First-principles data

| Compound | System | Theory | Result | experiment |
|---|---|---|---|---|
| fcc Sr | - | revPBE+D3(BJ) | volume 53 Å³/atom | volume 56.32 Å³/atom (diffraction) |
| VSSe | sheet, two layers, turned 180°, Se over V | LDA | net magnetic moment 0.0 μB/atom | - |